[r2SCAN] Pt8GeSi7 (Pm): unit cell dimension a = 5.650 angstrom, b lattice parameter = 3.611 angstrom, unit-cell edge length c = 11.98 angstrom, ρ_calc = 12.44 g/cm^3, average nearest-neighbor distance = 2.423 angstrom, conventional unit cell angle β = 90.08 degrees
[r2SCAN] HfCO4 (Pmmm), at a pressure of 5 GPa: unit cell dimension a = 2.824 angstrom, b lattice parameter = 6.174 angstrom, unit-cell edge length c = 6.751 angstrom, ρ_calc = 7.182 g/cm^3, average nearest-neighbor distance = 1.802 angstrom, mean distance d_avg of the 6 nearest atoms from the C site = 1.830 angstrom
[PBE] TiMo3N4 (P-6m2), under biaxial strain of -0.75% in the (0001) plane: unit cell dimension a = 2.835 angstrom, unit-cell edge length c = 11.38 angstrom, ρ_calc = 8.209 g/cm^3, average nearest-neighbor distance = 2.144 angstrom, minimum distance from Ti to its nearest neighbors = 2.151 angstrom, longest Ti bond length in the first coordination shell = 2.151 angstrom
[PBE+U] Cr2Ti2O7 (C2/m): unit cell dimension a = 6.044 angstrom, b lattice parameter = 8.498 angstrom, unit-cell edge length c = 5.476 angstrom, conventional unit cell angle β = 100.1 degrees
[PBE+D3(BJ)] edgarbaileyite (Hg6Si2O7), +1.6% axial strain in the [100] direction: unit cell dimension a = 12.12 angstrom, b lattice parameter = 7.535 angstrom, unit-cell edge length c = 6.152 angstrom, ρ_calc = 8.794 g/cm^3, average nearest-neighbor distance = 1.866 angstrom, minimum distance from Si to its nearest neighbors = 1.635 angstrom [experimental value: Hg6Si2O7 (C2/m): a = 11.755, b = 7.678, c = 5.991 Å (single crystal, single-crystal X-ray diffraction, on the paper's own axes); unstrained Hg6Si2O7 (edgarbaileyite, C2/m): density = 9.4 g/cm³ (directly measured)]
[r2SCAN] C16 Zr2Fe: unit cell dimension a = 6.224 angstrom, unit-cell edge length c = 5.750 angstrom, ρ_calc = 7.107 g/cm^3, average nearest-neighbor distance = 2.697 angstrom, minimum distance from Fe to its nearest neighbors = 2.697 angstrom, longest Fe bond length in the first coordination shell = 2.875 angstrom [experimental value: a = 6.385, c = 5.596 Å (diffraction)]
[PBE] ordered Sr0.5Ca0.5AlO3 (P4/mmm): unit cell dimension a = 5.370 angstrom, unit-cell edge length c = 3.790 angstrom, ρ_calc = 4.219 g/cm^3, average nearest-neighbor distance = 2.052 angstrom, minimum distance from O to its nearest neighbors = 1.895 angstrom, longest O bond length in the first coordination shell = 1.899 angstrom
[r2SCAN] Hf3Nb3Al6C10 (P3m1), at a pressure of 10 GPa: unit cell dimension a = 3.250 angstrom, unit-cell edge length c = 26.54 angstrom, ρ_calc = 7.497 g/cm^3, average nearest-neighbor distance = 2.073 angstrom, mean distance d_avg of the 6 nearest atoms from the Nb site = 2.299 angstrom